DFT results

compound & space group & system & functional & remark & result & lab value \\
\hline
Sr2SeS & P4/mmm, tetragonal & (110) face, slab thickness = 15.5 Å & DFT-PBE & - & electron affinity (EA) 2.19 eV & - \\
B20 ruthenium monosilicide & - & (001) face, slab thickness = 4.7 Å & DFT-PBE & doubtful: it includes the strain energy of another functional's geometry & surface energy σ 2.12 J/m² & - \\
Ni3Sn2Sb2 & C2/m, monoclinic & (001) face, slab thickness = 15.3 Å & DFT-r2SCAN & - & E_vac − EF 4.48 eV & - \\
NbMoTaVS8 & Pmmm, orthorhombic & - & DFT-PBE & - & density ρ 4.839 g/cm³; avg. NN distance rNN 2.391 angstrom; lattice parameter a 3.306 angstrom; lattice constant b 8.373 angstrom; lattice parameter c 8.396 angstrom; mean separation ⟨d⟩ between vanadium and its 6 closest neighbors 2.372 angstrom & - \\
wurtzite gallium phosphide & - & (11-20) face, slab thickness = 3.8 Å & DFT (LDA) & - & theoretical minimum direct energy gap 1.923 eV & GaP (wurtzite, P63mc): band gap = 2.13 eV (nanostructure, 4 K) \\
Ge3Si & R3m & (11-20) surface, 5.9 Å film, hydrogen-capped & HSE06@PBE & - & theoretical minimum direct energy gap 2.110 eV & - \\
ZnInAlO4 & Imma, orthorhombic & indium-site nickel (NiIn), 1 out of 4 & DFT-PBEsol & doubtful: the cell isn't fully relaxed & net spin magnetisation per cell 1 Bohr magnetons; highest spin moment of any atom 0.722 Bohr magnetons & - \\
Sc2InN3 & I4/mmm & - & DFT-PBE & - & lattice parameter a 3.227 angstrom; lattice parameter c 13.80 angstrom; density ρ 5.702 g/cm³; avg. NN distance rNN 2.232 angstrom; smallest interatomic separation 2.207 angstrom & - \\
Mg4Ag3Au & Im-3m, cubic & neutral magnesium on the silver site (MgAg), cell size N_atoms = 64 & DFT-r2SCAN & - & D(E) averaged from about 0.4 eV below to about 0.4 eV above EF 0.275 states/eV per atom & - \\
WSiC2 & R3m & - & DFT-PBE & without LO-TO splitting & highest phonon wavenumber at q = 0 (without LO–TO splitting) 765 cm-1 & - \\
InGaP2 & Cm & - & MACE-MPA-0 (machine-learned potential) & - & mean atomic volume 23.9 A^3/atom & - \\
BiCuSeO & P4/nmm & neutral Se vacancy, 32-atom cell, from the pure elements & DFT-PBE & - & E_f 2.23 eV & - \\